| compound | space group | case | method | remark | result |
|---|---|---|---|---|---|
| monoclinic Na12(CN2)5 | C2/m, #12 | - | r²SCAN+rVV10 | - | net moment 0.00 μB per atom |
| ThTe4 | P4/nbm | temperature: 300, doping: 20 | scattering in proportion to the density of states in r²SCAN with spin-orbit coupling | - | Seebeck coefficient with 10²⁰ electrons per cm³ at 300 K, with scattering in proportion to the density of states -253 μV/K; Seebeck coefficient with 10²⁰ holes per cm³ at 300 K, with scattering in proportion to the density of states 66 μV/K |
| tetragonal Sc2Cu2Ag(112) slab | I4/mmm, #139 | - | DFT-r2SCAN | - | work function 3.29 eV |
| LiYTe5 | Cmcm | compare: mixture | DFT (LDA) | - | volume in LDA 32.88 Å³ per atom; formation energy in LDA -0.691 eV per atom |
| monoclinic YPO4 | P21/c, #14 | - | an estimate of Ce³⁺'s light (PBEsol ΔSCF and a learned potential's force constants, scaled to measurement) | - | estimated energy of Ce³⁺'s 5d-4f emission 3.85 eV |
| LaYSc2O6 | Pmc21 | - | PBE0 | - | computed least direct gap 6.85 eV; computed band gap with spin-orbit coupling 6.84 eV; density 5.40 g/cm³; energy above competing phases 25 meV/atom |
| rhombohedral Sc2TaS6 | R-3, #148 | - | r²SCAN+D4 | - | bulk modulus 40 GPa |
| cubic Ba2As7I | P213, #198 | - | DFT-HSE06 | - | computed band gap 2.27 eV |
| monoclinic Sr4GeSi3O8(OH)8 | P2, #3 | - | DD-r²SCANH with spin-orbit coupling | - | computed band gap 8.60 eV |
| Zn2FeRu(P2O7)2 | P-1 | - | r²SCAN+rVV10 | the magnetic order is undecided | net moment 0.18 μB per atom |
| monoclinic Mg5In2Ga4O8(PO4)4 | C2/m, #12 | - | DFT-r2SCAN | - | bulk modulus 125 GPa |
| trigonal Hf2TiC3(01-12) slab | P-3m1, #164 | - | DFT-r2SCAN | - | work function 4.26 eV |
| hexagonal La2BeO4 | P-6m2, #187 | - | DFT-HSE06 | - | computed band gap 3.47 eV |
| orthorhombic Ni4GaGe | Pmn21, #31 | carbon interstitial | DFT-r2SCAN | - | binding energy of one added C atom -2.23 eV; volume that one added C atom takes up 9.8 Å³; change of the cell's net moment with one C atom added 0.00 μB |
| tetragonal Zr8In | I4/mmm, #139 | - | DFT-r2SCAN | - | net moment 0.00 μB per atom |
| ThTe2 | P-3m1 | - | r²SCAN+rVV10 | - | density 6.74 g/cm³; energy above competing phases 79 meV/atom; cohesive energy 5.13 eV/atom |